Computed values

Q: What does OFR2 give for tetragonal LaCo2Sn2B (No. 123)?
A: The net moment is 0.35 μB per atom.

Q: What does r²SCAN+rVV10 give for GaBNAs (P-6m2)?
A: The hole mass (harmonic mean over directions) is 0.191 m_e.

Q: What does DFT-PBEsol give for tetragonal InGa6P7 (No. 119)?
A: The hole mass (harmonic mean over directions) is 0.214 m_e, the shear modulus (Hill average) is 48.83 GPa, the Young's modulus (Hill average) is 122.2 GPa, the elastic constant C11 is 155.7 GPa and the elastic constant C12 is 30.03 GPa.

Task: estimate the DFT-PBEsol result for monoclinic GdLaON (No. 10).
Answer: density of states within about 0.4 eV of the Fermi level 0.316 states/eV per atom, spin polarisation near the Fermi level -18.62 %, shear modulus (Hill average) 86.39 GPa, Young's modulus (Hill average) 216.8 GPa, highest zone-centre vibration of the computed cell 450.2 cm⁻¹ and largest spin moment on one atom 6.865 μB

Task: estimate the DFT-PBEsol result for rhombohedral Mg2Zn3S4Te (No. 160).
Answer: lowest optical phonon at the zone centre (negative if imaginary) 23.96 cm⁻¹, mean lattice thermal conductivity at 300 K 5.255 W/(m K), lattice thermal conductivity across the c axis at 300 K 6.897 W/(m K) and mean lattice thermal conductivity at 300 K with a single isotope of each element 5.414 W/(m K)

Task: estimate the DFT-PBEsol result for Sc3GeTe2 (P-3m1).
Answer: resistivity times mean free path, ρλ (in the basal plane) 19.86 10⁻¹⁶ Ω m², resistivity times mean free path, ρλ (along c) 20.57 10⁻¹⁶ Ω m², Poisson's ratio (Hill average) 0.255, longitudinal speed of sound in a polycrystal 4.786 km/s, transverse speed of sound in a polycrystal 2.745 km/s and elastic Debye temperature 318.6 K

Q: What does SCAN give for In2GeO (I-42d) (remark: doubtful: it includes the strain energy of another functional's geometry)?
A: The energy of formation is -0.56 eV per atom.

Task: estimate the GFN1-xTB (tight binding) result for zincblende Si0.5Ge0.5 (No. 216) (uniaxial ε_[110] = +2.25%, ε_⊥ = 0) (remark: without LO-TO splitting).
Answer: top optical phonon 325 cm⁻¹
As measured, Si0.5Ge0.5 (diamond-type random alloy, Fd-3m) has a highest zone-centre phonon of 490 cm⁻¹ (film, 300 K, Raman scattering).